GaThTe(001) surface (P4/nmm, No. 129)
functional: r2SCAN+rVV10
E_vac − EF: 4.63 eV

NaZn25S25Cl (R3)
functional: DFT (r2SCAN)
magnetic moment: 0.00 Bohr magnetons per atom

Rb₄CdO₃ (C2/c, No. 15)
functional: DFT (r2SCAN)
V/N: 24.5 Å³ per atom

ordered Cs₀.₇₅Rb₀.₂₅H (Im-3m, No. 229)
functional: DD-RSH-CAM with spin-orbit coupling
calculated DD-RSH-CAM minimum direct gap minus fundamental gap: 0.00 eV

Si, doped with 10^20.35 cm⁻³ Ga and 10^20 cm⁻³ Sn, grown at 900 °C with 10^0 bar of hydrogen
functional: VASP (PBEsol with hybrid band edges)
log10 of the free hole concentration p in cm⁻³: 20.33
acceptor binding energy: 0.0431 eV
log₁₀(solubility/cm⁻³): 19.47
supersaturation in energy terms: 0.427 eV

RaSeS (P-1, No. 2)
functional: r2SCAN+rVV10
formation energy per atom: -1.57 eV/atom

KPa₄Sb₅ (R-3m, No. 166)
functional: DFT (PBE)
density: 8.18 g/cm³
formation energy ΔEcp relative to the most competing phases: 71 meV per atom
E_coh per atom: 4.66 eV/atom
density of states at the Fermi energy: 1.45 per eV per atom

PrFeSi₃ (I4mm, No. 107)
functional: DFT (r2SCAN)
formation energy per atom: -0.45 eV/atom

MoSe2, doped with 10^19.3 cm⁻³ Nb, grown at 800 °C with anion share 0.75
functional: VASP (PBEsol)
remark: in holes, at the solubility limit
log10 of the doping limit in cm⁻³: 20.97

SrCdSnS₄(100) surface (I-4, No. 82)
functional: r2SCAN+rVV10
ionisation potential from a semi-local functional: 6.53 eV
electron affinity (semilocal DFT): 4.50 eV

Si_(1−x)Ge_x (x = 10%) doped with 10^15.2 cm⁻³ Ga and grown at 425 °C
functional: VASP (PBEsol)
log10 of the free hole concentration p in cm⁻³: 16.50
acceptor binding energy: 0.0334 eV

Rh₂B (I4/mcm, No. 140)
functional: DFT (PBE)
formation energy per atom: -0.13 eV/atom

spinel MgIn₂O₄, ion: Mg, by: vacancy
functional: the learned potential PET-MAD (on structures that it relaxed and DFT didn't)
MLIP energy barrier for magnesium migration via the vacancy mechanism: 0.52 eV
MLIP migration energy for three-dimensional vacancy-mediated Mg diffusion: 0.52 eV

B in Si(001) (strain −1%, Δμ_I = −0.25 eV)
functional: DFT (r2SCAN)
surface-clearing potential: -1.08 eV
average surface stress f: -0.531 N/m
distance from a phase boundary: 0.71 eV
energy change on segregation: 0.130 eV

ZnS₂ (P2₁2₁2₁, No. 19)
functional: DFT (r2SCAN)
V/N: 21.9 Å³ per atom

3R-WSe₂
functional: optB86b-vdW
formation energy per atom: -0.55 eV/atom
measured: WSe2 (P63/mmc): formation enthalpy = -190 kJ/mol (at 298 K)

Ge2SeS (Pmc21)
functional: hybrid DFT (HSE06)
calculated Eg (direct): 1.62 eV
measured: Ge2SeS (alloy, Pnma): smallest direct gap = 1.38 eV (polarised absorption and photoreflectance)

C in 400 nm of Ga15In21N36, doped to 1e17 cm⁻³
functional: VASP (PBE)
energy level above the valence-band maximum (VBM): 0.3435 eV
base-10 logarithm of the SRH lifetime τ_SRH: -5.65 s
photovoltaic conversion efficiency: 20.2 %

O3c vacancy with one Sc neighbor in HfO₂ under Δμ(O) = −2 eV
functional: VASP (PBEsol, Makov-Payne)
lattice relaxation energy for the first electron: 1.04 eV
BE: 0.920 eV

GeTe₃ (C2/m, No. 12)
functional: r2SCAN+rVV10
magnetic moment: 0.00 Bohr magnetons per atom

Cs₂LiScI₆ (P-3m1, No. 164)
functional: r2SCAN+rVV10
magnetic moment: 0.00 Bohr magnetons per atom

SrHgI (R-3m, No. 166)
functional: DFT (r2SCAN)
V/N: 39.2 Å³ per atom

M-YNbO₄
functional: PET-OMat, on slabs that it relaxed and DFT didn't
⟨γ⟩_Wulff (MLIP-only slab relaxation): 0.84 J m⁻²
area fraction of the dominant facet family in the Wulff shape (slabs relaxed by MLIP only): 33 %
flatness of the Wulff construction from ML-relaxed slabs without DFT relaxation: 1.63
Wulff shape elongation (slabs relaxed with an MLIP only): 1.07
equilibrium morphology sphericity from slabs optimized solely with a machine learning force field: 0.89

H₃CO–Si(NH)(O)–CH₂–Si–H dimer under −1% strain
functional: Quantum ESPRESSO (PBE, equivalent core)
O 1s BE shift: 0.97 eV
shift in 2p binding energy of the Si atom on the left: 2.99 eV